Computed values

1. Cr2TiTe4 (C2/m): phonons alone in PBEsol, with the spins held in order, at 300 K phonon-limited electron MFP at 300 K 2.84 nm, resistivity due to electron-phonon scattering at 300 K 101.40 μΩ cm
2. Fe₅SiB₂ (I4/mcm): phonons alone in PBEsol, with the spins held in order, at 300 K phonon-limited electron MFP at 300 K 2.5 nm, resistivity due to electron-phonon scattering at 300 K 69.09 μΩ cm; vs expt.: resistivity = 120 μΩ cm (polycrystal, 295 K)
3. Fe3Ge (Pm-3m): phonons alone in PBEsol, with the spins held in order, at 300 K phonon-limited electron MFP at 300 K 12.9 nm, resistivity due to electron-phonon scattering at 300 K 23.71 μΩ cm
4. Co₂₀Al₃B₆ (Fm3̄m): phonons alone in PBEsol, with the spins held in order, at 300 K phonon-limited electron MFP at 300 K 7.0 nm, resistivity due to electron-phonon scattering at 300 K 68.69 μΩ cm
5. CaCu5-type ThFe₅: phonons alone in PBEsol, with the spins held in order, at 300 K phonon-limited electron MFP at 300 K 3.9 nm, resistivity due to electron-phonon scattering at 300 K 29.83 μΩ cm
6. Ni₁₄AlSi (P4/mmm): phonons alone in PBEsol, with the spins held in order, at 300 K phonon-limited electron MFP at 300 K 18.9 nm, resistivity due to electron-phonon scattering at 300 K 8.19 μΩ cm
7. antiperovskite Co₃ZnN: phonons alone in PBEsol, with the spins held in order, at 300 K phonon-limited electron MFP at 300 K 2.8 nm, resistivity due to electron-phonon scattering at 300 K 38.03 μΩ cm
8. full-Heusler Co₂MnSi: phonons alone in PBEsol, with the spins held in order, at 300 K phonon-limited electron MFP at 300 K 12.8 nm, resistivity due to electron-phonon scattering at 300 K 10.57 μΩ cm; vs expt.: resistivity = 21.7 μΩ cm (full-Heusler, 300 K, given as conductivity)